Simulation summary

KBa2Nb3O9 (P-3m1) by DFT-r2SCAN → net transport spin polarization along the majority-spin direction 0.00 %, smallest principal value of the plasma frequency tensor 3.66 eV, max. eigenvalue of the ωp tensor 3.80 eV, resistivity × mean free path (ρλ) 22.0 10⁻¹⁶ Ω m², resistivity × electron MFP, best axis 21.5 10⁻¹⁶ Ω m², resistivity × electron MFP, worst axis 23.0 10⁻¹⁶ Ω m²
Co3AlSi5 (Imm2) by DFT-r2SCAN → middle principal plasma frequency normalised by the highest 0.94, solar absorptance of a flat surface 39 %, visible light transmittance of a film 10 nm thick 54 %, −Re(ε)/Im(ε) at a wavelength of 633 nm 0.46, R at 633 nm 48 %, absolute reflectance anisotropy between polarizations at 633 nm 1 points
orthorhombic Ba7N6Zr (Pbcn) by DFT-r2SCAN → volume 23.4 Å^3/atom
orthorhombic BaO3Zn2 (Cmc21) by DFT-HSE06 → calculated bandgap energy 3.55 eV
CrB-type AlHf by Eliashberg theory (on r²SCAN's linear response, with PBEsol's spin-orbit correction) → λep⟨(ħω)²⟩ in r²SCAN, including any correction for spin–orbit coupling 150 meV², electron-phonon-coupling-weighted log-average phonon energy 13.7 meV
Cd3ZnO4 (Pmn21) by Boltzmann equation in r²SCAN → relative coherence contribution to the lattice thermal conductivity at 300 K (r2SCAN) 3.32 %, lattice thermal conductivity anisotropy ratio κ_max/κ_min at 300 K (BTE, r2SCAN) 1.45, lowest principal lattice thermal conductivity at 300 K from the phonon Boltzmann equation with r2SCAN force constants 5.68 W/m·K, mean relative phonon linewidth at 300 K (r2SCAN) 1.3 %, r2SCAN BTE lattice thermal conductivity at 300 K, averaged over x, y and z 6.80 W/m·K
monoclinic Cs2ErO3Rb (C2/m) by an optimally tuned hybrid (remark: 4f levels left out) → calculated bandgap energy 4.72 eV
rhombohedral Al10O16Zn (R3m) by Boltzmann equation in r²SCAN → relative coherence contribution to the lattice thermal conductivity at 300 K (r2SCAN) 6.38 %, lattice thermal conductivity anisotropy ratio κ_max/κ_min at 300 K (BTE, r2SCAN) 1.00, lowest principal lattice thermal conductivity at 300 K from the phonon Boltzmann equation with r2SCAN force constants 21.97 W/m·K, mean relative phonon linewidth at 300 K (r2SCAN) 0.8 %, r2SCAN BTE lattice thermal conductivity at 300 K, averaged over x, y and z 22.00 W/m·K
spiroffite (Mn2O8Te3), (110) facet by r²SCAN+U → ionization potential (IP) 5.40 eV
tetragonal Ca3SnTe4 (P4/mmm) by DFT-HSE06 → E_f -1.44 eV/atom
SrNb2O6 (Pnma) by r²SCANh → volume 13.1 Å^3/atom [experiment: SrNb2O6 (P21/c): volume = 13.18 Å³/atom (diffraction)]
orthorhombic MoO6TeZn (P21212) by DFT-HSE06 → calculated Eg (direct) 4.25 eV